{"compound": "CdSiCl6", "space_group": "R-3", "method": "SevenNet-0+D3(BJ) (machine-learned potential)", "volume [Å³ per atom]": 22.4}
{"compound": "Zn2GaMg", "space_group": "Pmma", "system": "+1% uniaxial strain along [001]", "method": "PBEsol", "volume [Å³ per atom]": 16.3}
{"compound": "Ru3AgCu4", "space_group": "Cm", "method": "SevenNet-0 (machine-learned potential)", "volume [Å³ per atom]": 13.9}
{"compound": "LuSeO3F", "space_group": "P-1", "system": "-1% biaxial strain in the (001) plane", "method": "PET-OMat-S (machine-learned potential)", "volume [Å³ per atom]": 15.8}
{"compound": "ordered Cd0.75Hg0.25Se0.25S0.75", "space_group": "Amm2", "method": "HSE06", "volume [Å³ per atom]": 26.5}
{"compound": "MnFe2PdCo2", "space_group": "P4mm", "method": "PBEsol", "remark": "doubtful: it relaxed to a cell whose proportions differ from the given one's by over 8%", "volume [Å³ per atom]": 12.0}
{"compound": "Ti6MoCu", "space_group": "Pmmm", "method": "r2SCAN", "volume [Å³ per atom]": 16.1}
{"compound": "Sr2FeZnO6", "space_group": "Fm-3m", "system": "at 3 GPa", "method": "MACE-MPA-0 (machine-learned potential)", "volume [Å³ per atom]": 11.8}
{"compound": "LiMnO4", "space_group": "Cmcm", "method": "r2SCAN", "volume [Å³ per atom]": 11.8, "experiment": "volume = 12.27 Å³/atom (diffraction)"}
{"compound": "ZnIn2SnSb4", "space_group": "Amm2", "method": "SOGGA", "volume [Å³ per atom]": 32.3}
{"compound": "mercury(II) selenide", "space_group": "Pnma", "method": "HSE06+D3", "volume [Å³ per atom]": 28.8, "experiment": "HgSe (F-43m): volume = 27.98 Å³/atom (diffraction)"}
{"compound": "Ba3Cu6SiGe2", "space_group": "C2/m", "system": "+2.25% biaxial strain in the (001) plane", "method": "r2SCAN", "volume [Å³ per atom]": 22.5}
{"compound": "Rh2Ni4In7Sn", "space_group": "Pm", "method": "PET-OMat-S (machine-learned potential)", "volume [Å³ per atom]": 19.6}
{"compound": "SrRh2O6", "space_group": "P-31m", "method": "PBEsol", "volume [Å³ per atom]": 13.4}
{"compound": "C10H10O4S2", "space_group": "P-1", "method": "HSE06+D3", "volume [Å³ per atom]": 10.0, "experiment": "volume = 10.29 Å³/atom (296 K, diffraction)"}
{"compound": "V4AlB5", "space_group": "Amm2", "system": "at 1.5 GPa", "method": "r2SCAN", "volume [Å³ per atom]": 9.4}
{"compound": "MnFe2SiGe", "space_group": "Pm", "method": "PET-OMat-S (machine-learned potential)", "volume [Å³ per atom]": 12.8}
{"compound": "BaLa2MnS5", "space_group": "I4/mcm", "system": "no spin", "method": "r2SCAN", "volume [Å³ per atom]": 23.6, "experiment": "BaLa2MnS5 (I4/mcm): volume = 24.61 Å³/atom (diffraction)"}
{"compound": "CaSrZr2O6", "space_group": "I-42m", "system": "at 4 GPa", "method": "PBEsol", "volume [Å³ per atom]": 13.0}
{"compound": "PbS", "space_group": "Cmcm", "system": "at 4 GPa", "method": "LDA", "volume [Å³ per atom]": 22.6, "experiment": "PbS (Fm-3m) at ambient pressure: volume = 25.86 Å³/atom (120 K, diffraction)"}
{"compound": "MgGeO3", "space_group": "P21/m", "system": "+1.5% uniaxial strain along [010]", "method": "rev-vdW-DF2", "volume [Å³ per atom]": 12.4, "experiment": "unstrained MgGeO3 (C2/c): volume = 10.88 Å³/atom (293 K, diffraction)"}
{"compound": "B2 rhodium aluminide", "space_group": "Pm-3m", "system": "+0.75% biaxial strain in the (001) plane", "method": "PBEsol", "volume [Å³ per atom]": 13.4}
{"compound": "PdCo2Sn4", "space_group": "C2/m", "system": "+1.6% biaxial strain in the (100) plane", "method": "HISS", "volume [Å³ per atom]": 18.3}
{"compound": "Al6As5Sb", "space_group": "P3m1", "method": "r2SCAN", "volume [Å³ per atom]": 23.9}